At the PBEsol level, L10 FePt shows a cell length a of 2.684 Å, a unit-cell parameter c of 3.720 Å, a mass density of 15.55 g/cm³, an average distance from each atom to its closest neighbor of 2.657 Å and a separation of the closest pair of atoms of 2.657 Å. In the lab, it shows a = 2.722, c = 3.7 Å. In the lab, FePt (tetraferroplatinum, P4/mmm) shows a density of 15.07 g/cm³.
At the r2SCAN level, the SrCuP(11-20) surface (space group P6_3/mmc, no. 194) (4.1 Å thick film) shows a computed energy gap of 1.11 eV.
At the PBE level, the CuAl5(001) surface (space group P2/m, no. 10) (20.0 Å thick film) shows a vacuum work function of 4.04 eV.
At the PBE+D3(BJ) level, a nanosheet of Ga2SeS (space group P3m1, no. 156) (1 monolayer) (remark: doubtful) shows an ionisation energy of 6.15 eV.
According to r2SCAN+D3(BJ), the point defect Bi_{Mo} (site 3 of 3) in WMo3S6Se2 (space group Cm, no. 8) (1 in every 6 substituted) has a ΔE_sub of 6.45 eV.
At the PBEsol level, the B20 RuGe(001) surface (9.7 Å thick film) shows an average distance from each atom to its closest neighbor of 2.457 Å, a z_max − z_min of the slab's atomic positions of 8.066 Å and a separation of the closest pair of atoms of 2.438 Å.
According to PBEsol+SOC, the (001) surface of epsilon-Ag3Sn (space group Pmmn) (10.5 Å film) has a computed energy gap of 0.00 eV. When bulk Ag3Sn (Pmmn) is measured, the band gap is 0 eV (a metal, no gap).
According to PET-OMat-S (machine-learned potential), the LaB5P(110) surface (space group P4mm, no. 99) (8.9 Å thick film) has a surface energy γ of 2.03 J/m^2.
According to WC, Co4HfZrSi3Ge (space group Amm2, no. 38) has an atomic volume of 13.5 Å³ per atom.
According to PBE, Ti2NbVO8 (space group P1) has a computed energy gap of 0.00 eV.
According to r2SCAN, the point defect S_{P} in In6P3SbAs2 (space group P31m, no. 157) (1 in every 9 substituted) (remark: doubtful: it includes the strain energy of another functional's geometry) has a ΔE_sub of -0.09 eV.
According to PBE, the (100) surface of Ni2PI (space group Pmn21) (7.0 Å film) has a vacuum work function of 4.41 eV.
At the LDA level, the TaSiC2(11-20) surface (space group P3m1, no. 156) (6.4 Å thick film) (remark: doubtful: it includes the strain energy of another functional's geometry) shows a surface energy γ of 2.32 J/m^2.
At the LDA level, a (0001)-oriented film of Pt2Rh (≈14-Å-thick layer, film plane {111} in the underlying cubic frame) shows a DOS near E_F (about ±0.2 eV) of 2.065 states/eV per atom.
At the B3LYP level, SiGe (space group P3m1, no. 156) (remark: doubtful) shows a computed largest gap near E_F of 1.679 eV and a computed energy gap between occupied and unoccupied states of 1.679 eV. When Si0.5Ge0.5 (alloy, amorphous) is measured, the optical gap is 1.43 eV (film, hydrogenated a-Si,Ge:H, about 50 at.% Ge, magnetron sputtered, Tauc plot).
At the LDA level, the point defect v_{Ti} (q = 0) (site 2 of 4) in Ti8Si7Ge (space group P2/m, no. 10) (32-atom supercell) shows a DOS near E_F (about ±0.4 eV) of 0.643 states/eV per atom.